Calculated properties

Crystal & Symmetry & Case & Theory & Result & observed \\
\hline
molybdenum disulphide & - & freestanding sheet, +2.4% biaxial strain in its plane & DFT-PBE & E(ε) − E(0) 16.41 meV per atom; mean in-plane 2D stress (positive = tensile) 3.593 N/m & - \\
GeSSe & - & freestanding sheet, +1.5% biaxial strain in its plane & hybrid DFT (HSE06) & theoretical E$_{g}$^dir 1.437 eV & - \\
MnP$_{2}$GeS$_{6}$ & - & freestanding sheet & DFT-PBEsol & maximum site-projected spin moment 4.085 Bohr magnetons & - \\
MoWSe$_{4}$ & - & freestanding sheet & DFT-PBEsol & hole conductivity effective mass (directional harmonic mean) 0.534 m₀ & - \\
Mg3SeTe2 & Imm2 & - & TPSS & V/N 32 Å³ per atom & - \\
CoB & Pnma & +0.8% biaxial strain in the (001) plane & DFT (LDA) & a 5.078 Å; lattice constant b 3.056 Å; lattice constant c 3.830 Å; density 7.793 g/cc; ⟨d$_{NN}$⟩ 1.943 Å; min. B–1NN distance 1.839 Å & CoB (Pnma): a = 5.243, b = 3.037, c = 3.948 Å (diffraction, on the paper's own axes); unstrained CoB (Pnma): density 7.25 g/cm³ (291 K) \\
InAgB$_{2}$C$_{2}$ & P-3m1, No. 164 & at 3 GPa & DFT-PBE & electronic density of states near the Fermi level (within about 0.2 eV) 0.188 states/eV per atom & - \\
RuO4 & P-43n & - & DFT (LDA) & theoretical bandgap 2.3 eV & - \\
ZnAgPt$_{6}$ & P4/mmm, No. 123 & -0.5% uniaxial strain along [100] & DFT-PBEsol & electronic density of states near the Fermi level (within about 0.2 eV) 0.774 states/eV per atom; E(ε) − E(0) 0.149 meV per atom; uniaxial stress (+ tensile, − compressive) -0.658 GPa & - \\
GaInO$_{3}$ & Cm, No. 8 & - & DFT-PBEsol & a 12.54 Å; lattice constant b 3.226 Å; lattice constant c 6.024 Å; density 6.420 g/cc; ⟨d$_{NN}$⟩ 1.942 Å; ∠(a, c) of the conventional cell 99.24 deg & - \\
HfZrTi2O8 & Imm2 & - & mBJ & hole conductivity effective mass (directional harmonic mean) 2.268 m₀ & - \\
InGdOSe$_{2}$ & P4/nmm, No. 129 & - & PBE+U & maximum site-projected spin moment 6.850 Bohr magnetons & - \\
Sn$_{3}$CuO$_{4}$ & P4mm, No. 99 & - & rev-vdW-DF2 & a 3.845 Å; lattice constant c 9.064 Å; density 5.995 g/cc; ⟨d$_{NN}$⟩ 2.136 Å; min. Sn–1NN distance 2.240 Å; distance from Sn to its farthest first-shell neighbor 2.258 Å & - \\
Ni3Fe & I4/mmm & +0.75% uniaxial strain along [110] & DFT-PBE & average transverse strain -0.208 % & - \\
ZnCdO$_{2}$ & R3m, No. 160 & +1% biaxial strain in the (11-20) plane & SevenNet-l3i5+D3(BJ) (machine-learned potential) & E(ε) − E(0) 1.445 meV per atom; average in-plane stress (tensile positive) 1.637 GPa & - \\
In3GaAlSb5 & Cm & +3% biaxial strain in the (100) plane & DFT-PBE & E(ε) − E(0) 14.01 meV per atom; average in-plane stress (tensile positive) 2.166 GPa & - \\